DFT results

zinc-blende gallium mononitride (F-43m)
functional: GGA-PBE
longitudinal speed of sound in a polycrystal: 7.225 km/s
transverse speed of sound in a polycrystal: 4.181 km/s
elastic Debye temperature: 607.4 K
measured: GaN (P63mc): transverse speed of sound 4.44 km/s (from the single-crystal elastic constants); GaN (wurtzite, P63mc): longitudinal speed of sound 8 km/s, Debye temperature 600 K

ordered AlP0.5Sb0.5 (R3m)
functional: DFT-LDA
lowest optical phonon at the zone centre (negative if imaginary): 74.66 cm⁻¹

ScAuO2 (R-3m)
functional: PET-OMAD-S (machine-learned potential)
shear modulus (Hill average): 38.44 GPa
Young's modulus (Hill average): 106.2 GPa
elastic constant C11: 205.1 GPa
elastic constant C12: 81.40 GPa
elastic constant C13: 115.4 GPa
elastic constant C33: 373.7 GPa

Cu5Sn2Te7 (C2), uniaxial strain ∥ [001]: -2%
functional: GGA-PBEsol
density of states within about 0.4 eV of the Fermi level: 0.267 states/eV per atom
energy relative to the unstrained cell: 1.319 meV/atom
uniaxial stress, positive in tension: -0.804 GPa

palmierite-type strontium orthovanadate, uniaxial strain ∥ [0001]: +2.4%
functional: r²SCAN
volume: 14 Å³ per atom
measured: unstrained Sr3V2O8 (R-3m): volume 14.10 Å³/atom (diffraction)

NbS2 (niobium(IV) sulfide) (P-3m1)
functional: DFT-LDA
bulk modulus: 57 GPa
measured: NbS2 (phase not stated): bulk modulus 57 GPa

HgCd5Se6 (Cm), uniaxial strain ∥ [100]: -2.4%
functional: GGA-PBEsol
volume: 28 Å³ per atom

MnNaH3 (Pm-3m)
functional: GGA-PBEsol
remark: not the ground state
density: 2.668 g/cm³
mean distance to the nearest neighbour: 2.000 Å
lattice constant a: 3.693 Å
mean distance from the Na site to its 12 nearest neighbours: 2.612 Å

ferroelectric lithium metaniobate, 1.5 GPa
functional: GGA-PBE
remark: without LO-TO splitting
top optical phonon: 860 cm⁻¹
measured: LiNbO3 (R-3) at ambient pressure: highest zone-centre phonon 738 cm⁻¹ (powder, Raman scattering)

Bi3SbSe6, 2D sheet, uniaxial ΔL/L0 = +2% along the in-plane direction orthogonal to a shortest lattice vector
functional: MACE-MPA-0+D3(BJ) (machine-learned potential)
energy relative to the unstrained cell: 1.659 meV/atom
uniaxial stress, positive in tension: 0.910 N/m

Mg2AsCl (R3m), -1.5% equibiaxial strain in (0001)
functional: GGA-PBEsol
lattice constant a: 4.301 Å
lattice constant c: 19.26 Å
density: 2.567 g/cm³
mean distance to the nearest neighbour: 2.515 Å
shortest distance from Cl to its first shell of neighbours: 2.645 Å
longest distance from Cl to its first shell of neighbours: 2.773 Å

Sn3Ge3N8 (Pm), -2% biaxial strain in the (001) plane
functional: GGA-PBEsol
lattice constant a: 8.103 Å
lattice constant b: 3.177 Å
lattice constant c: 8.512 Å
density: 5.872 g/cm³
mean distance to the nearest neighbour: 1.888 Å
shortest distance from Ge to its first shell of neighbours: 1.821 Å

TaCuO3 (R-3c), 4 GPa
functional: GGA-PBEsol
volume: 11 Å³ per atom

Pd2BC2 (I4/mmm)
functional: GGA-PBE
density: 7.088 g/cm³
mean distance to the nearest neighbour: 1.741 Å
lattice constant a: 2.897 Å
lattice constant c: 13.82 Å
mean distance from the Pd site to its 5 nearest neighbours: 2.300 Å

CdCl2-type nickelous chloride, -1% equibiaxial strain in (0001)
functional: PET-OMat-S+D3(BJ) (machine-learned potential)
volume: 19 Å³ per atom
measured: unstrained NiCl2 (R-3m): volume 20.31 Å³/atom (diffraction)

Li2O3 (Pn-3m), lattice fixed to that of Ag2O3
functional: RPBE
remark: doubtful
density of states within about 0.2 eV of the Fermi level: 0.782 states/eV per atom

Hg3S2Te (P3m1)
functional: GGA-PBEsol
lowest optical phonon at the zone centre (negative if imaginary): 16.23 cm⁻¹

SiO2 (Ima2)
functional: PET-OMAD-S+D3(BJ) (machine-learned potential)
volume: 18 Å³ per atom
measured: SiO2 (P3121): volume 12.56 Å³/atom (diffraction)

PbBi2SnO6 (R32)
functional: GGA-PBEsol
density: 8.410 g/cm³
mean distance to the nearest neighbour: 2.134 Å
lattice constant a: 6.088 Å
lattice constant c: 15.50 Å
mean distance from the Bi site to its 6 nearest neighbours: 2.360 Å

SnMgCSe (R3m), uniaxial strain ∥ [11-20]: -2.4%, transverse dimensions constant
functional: GGA-PBEsol
energy relative to the unstrained cell: 3.746 meV/atom
uniaxial stress, positive in tension: -2.303 GPa

ordered In0.75Ga0.25Sb (Cm)
functional: GGA-PBE
remark: doubtful
elastic Debye temperature: 195.0 K

Ga3P2As (P3m1)
functional: PBEsol+D3(BJ)
volume: 21 Å³ per atom

HfGeO4 (hafnium germanate) (Pmmn), lattice fixed to that of HfZrO4
functional: GW (G0W0 from PBE)
theoretical band gap: 1.0 eV

Nb2CN (Imm2)
functional: GGA-PBE
density of states within about 0.2 eV of the Fermi level: 0.522 states/eV per atom
mean Fermi velocity: 3.352 10⁵ m/s

SnSe2, sheet, +1.2% uniaxial strain in its plane, at right angles to a shortest lattice vector
functional: GGA-PBE
theoretical band gap: 0.7 eV

KAs4O6I (P6/mmm), +1.5% equibiaxial strain in (0001)
functional: GGA-PBEsol
hole mass (harmonic mean over directions): 0.885 m_e
energy relative to the unstrained cell: 4.608 meV/atom
mean in-plane stress, positive in tension: 2.697 GPa

BiLi2SbO6 (P4/m)
functional: GGA-PBE
density: 5.875 g/cm³
mean distance to the nearest neighbour: 2.091 Å
lattice constant a: 5.539 Å
lattice constant c: 4.059 Å
mean distance from the Bi site to its 6 nearest neighbours: 2.100 Å

GaAlNAs (P1), Cm-type order, 67% pairs of dissimilar atoms
functional: r²SCAN
density of states within about 0.4 eV of the Fermi level: 0.101 states/eV per atom

ordered ZnS0.5Se0.5 (P3m1)
functional: GGA-PBE
hole mass (harmonic mean over directions): 0.379 m_e

PtNi4Si3 (R3)
functional: MACE-MPA-0 (machine-learned potential)
remark: without LO-TO splitting
top optical phonon: 370 cm⁻¹

Pb5STe4 (I4/mmm), at 0.5 GPa
functional: PET-OMat-S (machine-learned potential)
volume: 33 Å³ per atom

ordered Nb0.5Ta0.5 (Pm-3m)
functional: GGA-PBE
volume: 18 Å³ per atom